First-principles data

At the PET-OMat-S (machine-learned potential) level, Fe4Co8Ga3Si (space group #221) shows an energy of formation of -0.27 eV/atom. According to MS1, Pb4SeSTe2 (space group #82) (remark: doubtful: it includes the strain energy of another functional's geometry) has an energy of formation of -0.23 eV/atom. According to PBEsol+DMFT, monostrontium ruthenate (space group #62) has a largest lasting moment of a d shell in the paramagnet of 1.180 μB, a largest instantaneous moment of a d shell of 1.844 μB and a mass enhancement of the quasiparticles of 2.486. At the r2SCAN+D3(BJ) level, PtNb2S4Se2 (space group C2/m) shows a shortest distance from S to its first shell of neighbours of 2.322 Å and a longest distance from S to its first shell of neighbours of 2.602 Å. According to DFT (LDA), NbPt3S8 (space group #164) has a density of states within about 0.4 eV of the Fermi level of 0.208 states/eV per atom. According to r2SCAN+rVV10, FeRuPt4Ni4 (space group #99) has a net moment of 0.81 μB/atom. At the PET-OMat-S (machine-learned potential) level, TiPd3 (space group #59) shows an energy of formation of -0.62 eV/atom. In experiments on TiPd3 (P63/mmc), the formation enthalpy is -260 kJ/mol, or -0.674 eV per atom. At the r2SCAN+D3(BJ)-ATM level, C18H16N2O4 (space group #2) shows a volume of 9.3 Å³/atom. Measurements on C18H16N2O4 (P-1) find a volume of 9.92 Å³/atom (293 K, diffraction).